compound; symmetry; system; experiment; method; atomic volume [Å³ per atom]
SrO2; Immm; -; SrO2 (I4/mmm): volume 13.76 Å³/atom (diffraction); GGA-PBEsol; 14.9
monoclinic Cs2H2S; C2/c, No. 15; -; -; r²SCAN; 27.3
orthorhombic ZrNbN2; Pmmn, No. 59; -; -; PET-OMAD-S (machine-learned potential); 11.1
MoNi2Ga; P4/mmm; -; -; BEEF-vdW; 12.9
tetragonal InAlBi2; P-4m2, No. 115; -; -; PET-OMAD-S (machine-learned potential); 34.9
orthorhombic SiC; Imm2, No. 44; external pressure of 2 GPa; SiC (R3m) at ambient pressure: volume 10.33 Å³/atom (diffraction); r²SCAN; 11.2
hexagonal ReAlB4; P6/mmm, No. 191; -; -; MACE-MPA-0 (machine-learned potential); 8.4
tetragonal CdLaZnIn2; I4mm, No. 107; -; -; WC; 23.5
cubic Mo3Bi; Pm-3n, No. 223; -; -; PET-OMAD-S (machine-learned potential); 16.9
tetragonal BePbGe2P4; I-4, No. 82; -; -; GGA-PBEsol; 21.1
WMo3Se4Te4; P3m1; -; -; SCAN+rVV10; 22.9
HgNO2; P21/c; -; -; rVV10; 17.1
tetragonal TaMoSi2P2; P4mm, No. 99; -; -; PET-OMAD-S (machine-learned potential); 14.3
TiPtPd2; P4/mmm; -; -; DFT-LDA; 14.2
ZrPdGeSi; Pmn21; -; -; PET-OMat-S (machine-learned potential); 16.9
CF4 phase II; -; external pressure of 2 GPa; CF4 (C2/c) at ambient pressure: volume 13.28 Å³/atom (diffraction); PET-OMAD-S+D3(BJ) (machine-learned potential); 11.3